DFT results

Compound  Symmetry  System  Method  V/N [Å3/atom]  experiment
Pb2O3  P2_1/c  -  PBEsol  15.4  volume = 15.28 Å³/atom (diffraction)
Li5TiNAs2  P4/mmm  -  TPSS  13.9  -
Ge2Al2S5  P-3m1  -  rev-vdW-DF2  19.1  -
AlBNSb  P-6m2  -  rVV10  20.5  -
AuCuSn2  P-3m1  +1.5% biaxial strain in the (10-10) plane  revPBE+D3(BJ)  20.6  -
W2SeTe3  P3m1  at 4.5 GPa  r2SCAN+D3(BJ)  22.3  -
InGa2Sb3  P3m1  -  PBEsol  30.6  -
VO2(R)  -  -  SevenNet-0 (machine-learned potential)  10.4  volume = 9.77 Å³/atom (diffraction)
BaSrHfTiO6  Cm  -2% uniaxial strain along [001]  r²SCAN  13.1  -
CuAuBrI  Pmm2  -  PBE+U  29.3  -
NiAs-type SnCu  P63/mmc  -  PW91  19.3  volume = 19.33 Å³/atom (diffraction)
SrHfCO  R3m  -  PET-OMat-S (machine-learned potential)  15.1  -